Simulation summary

compound	symmetry	case	theory	remark	result	lab value
ZnHgSe₂	R3m, no. 160	-	PBE	without LO-TO splitting	highest Γ-point phonon frequency 207 cm⁻¹	-
PdCo₅	R32, no. 155	-1% uniaxial deformation along [1-100]	EAM (force field)	-	atomic volume 11.8 Å^3/atom	-
fcc scandium	-	-	PBE	-	B0 51 GPa	Sc (hexagonal, P63/mmc): bulk modulus 56.6 GPa
MnP-type NiSi	Pnma	-1% uniaxial strain along [010]	PET-MAD-S 1.6 (machine-learned potential)	-	atomic volume 11.9 Å^3/atom	unstrained NiSi (Pnma): volume 12.10 Å³/atom (diffraction)
AlIn₂Sb₃	Imm2, no. 44	-	PBE	-	calculated VBM–CBM gap 0.27 eV	-
Ni₂CuO₄	Fd-3m, no. 227	-	PBEsol	-	D_calc 6.167 g cm⁻³; ⟨dNN⟩ 1.921 Å; length of lattice vector a 8.081 Å; ⟨d⟩ from the Ni site to its 6 NNs 1.918 Å	-
ScAsSe₂Te	R3m, no. 160	-	PBEsol	doubtful: it includes the strain energy of another functional's geometry	formation energy per atom -0.73 eV per atom	-
YBr₃ (yttrium bromide)	Pm-3m, no. 221	-	r2SCAN	-	atomic volume 43.0 Å^3/atom	-
Li2CrO3	C2/m	-	LDA	not the ground state	D_calc 4.042 g cm⁻³; ⟨dNN⟩ 1.915 Å; length of lattice vector a 4.829 Å; b-axis lattice constant 8.353 Å; unit-cell parameter c 4.929 Å; angle between the a and c axes of the conventional cell 109.8 degrees	-
Zn₂HgBeTe₄	I-42m, no. 121	-	PET-OMat-S+D3(BJ) (machine-learned potential)	-	B0 49 GPa	-
Ni₃FeLi₂O₈	R-3m, no. 166	-	LDA	-	magnetic moment 0.01 μ_B/atom	-
Sn₂S₃Se	Ima2, no. 46	+0.5% isotropic strain within the (001) plane	PET-OMat-S (machine-learned potential)	-	atomic volume 25.3 Å^3/atom	-